DFT results

| formula | space group | case | theory | remark | result | observed |
|---|---|---|---|---|---|---|
| CaYCu2Ga4 | Amm2 | - | PET-MAD-S 1.6 (machine-learned potential) | - | shear modulus (Hill average) 44.46 GPa; Young's modulus (Hill average) 111.5 GPa; Poisson's ratio (Hill average) 0.254; longitudinal speed of sound in a polycrystal 4.647 km/s; transverse speed of sound in a polycrystal 2.669 km/s; elastic Debye temperature 338.1 K | - |
| Sr2ScNbO6 | P4/mbm | - | TPSS | doubtful: it includes the strain energy of another functional's geometry | energy relative to the I4/m order 57.66 meV/atom | - |
| TeBiCl | P3m1 | - | HSE06+D3 | - | calculated band gap 2.0 eV | TeBiCl (polar hexagonal layered, P63mc): band gap = 0.7 eV (optical spectroscopy) |
| Co4Ag3 | R-3m | - | DFT-PBEsol | - | volume 13 Å³/atom | - |
| Zr4AgIn3 | P4/mmm | - | SevenNet-0 (machine-learned potential) | - | volume 22 Å³/atom | - |
| CaIn5O8 | F-43m | 15 GPa | DFT-PBEsol | - | volume 13 Å³/atom | - |
| Hf2NbS5Te | Cm | -1% [100] uniaxial strain | r2SCAN+D3(BJ) | - | longest distance from S to its first shell of neighbours 2.543 Å; mean transverse strain 0.173 % | - |
| MgAgInSe2S | P1 | - | DFT-HSE06 | - | calculated band gap 1.2 eV | - |
| Sr2CaRuO6 | I4/m | (001) plane strained biaxially by -1.6% | PBEsol+DMFT | - | largest lasting moment of a d shell in the paramagnet 1.438 μB; largest instantaneous moment of a d shell 2.087 μB | - |
| Ta3Pd | Cmmm | - | rev-vdW-DF2 | - | density of states within about 0.2 eV of the Fermi level 0.970 states/eV per atom; mean Fermi velocity 3.944 10⁵ m/s | - |
| Cs2MnF4 | I4/mmm | - | DFT-PBEsol | - | bulk modulus 35 GPa | - |
| Ba4Pd | Fdd2 | - | SG4 | - | density of states within about 0.2 eV of the Fermi level 0.879 states/eV per atom | - |
| SrRuO3 | Imma | (010) plane strained biaxially by +2% | DFT-r2SCAN | doubtful | energy relative to the unstrained cell 10.83 meV/atom | - |
| WCu8 | I4/mmm | in the WNi8 lattice | DFT-PBEsol | - | calculated band gap 0.0 eV | - |
| SbAs | C2/c | - | DFT (LDA) | doubtful: it includes the strain energy of another functional's geometry | energy relative to the Imm2 order 44.06 meV/atom | - |
| U2Cu4Bi5 | I4/mmm | - | r2SCAN+SOC | not the ground state | net moment 0.4 μB/atom | - |